crystal & space group & case & method & remark & result & experiment \\
\hline
GaAlSb2 & P3m1 & - & PET-OMAD-S (machine-learned potential) & - & elastic stiffness c44 22.57 GPa; Poisson's ratio from the Hill-averaged bulk and shear moduli 0.271; Vickers hardness predicted by an empirical model 3.973 GPa; longitudinal wave speed cL in a polycrystal 4.135 km s⁻¹; transverse sound velocity vt of the polycrystalline aggregate 2.317 km s⁻¹; Debye temperature (elastic) 250.4 K & Al0.5Ga0.5Sb (alloy, F-43m): Knoop hardness 335 kgf/mm² (polycrystal) \\
trigonal TiVCSi & P3̄m1 & - & rVV10 & - & N(E) within ~0.2 eV of EF 0.454 states/eV per atom & - \\
monoclinic Sn₃S₂Se₄ & Cm & +1.5% biaxial strain in the (001) plane & rVV10 & - & calculated E_gap 0.31 eV & - \\
cubic Li₃In & Fm3̄m & at 3 GPa & GGA-PBEsol & without LO-TO splitting & highest Γ-point phonon frequency 397 cm-1 & - \\
NaCl-type SnSe & - & - & AM05 & - & mean atomic volume 27.2 Å3/atom & volume 27.27 Å³/atom (diffraction) \\
rhombohedral Sn₃Te₄ & R3̄m & - & DFT-LDA & - & mean atomic volume 30.6 Å3/atom & - \\
tetragonal ZnAl₂SnP₄ & I4̄2m & - & r2SCAN meta-GGA & - & mean atomic volume 21.5 Å3/atom & - \\
orthorhombic Ba₂SiS₄ & Ama2 & - & PET-OMAD-S (machine-learned potential) & - & G_Hill 14.77 GPa; Hill Young's modulus EH 38.60 GPa; Poisson's ratio from the Hill-averaged bulk and shear moduli 0.307; longitudinal wave speed cL in a polycrystal 3.777 km s⁻¹; transverse sound velocity vt of the polycrystalline aggregate 1.994 km s⁻¹; Debye temperature (elastic) 219.8 K & - \\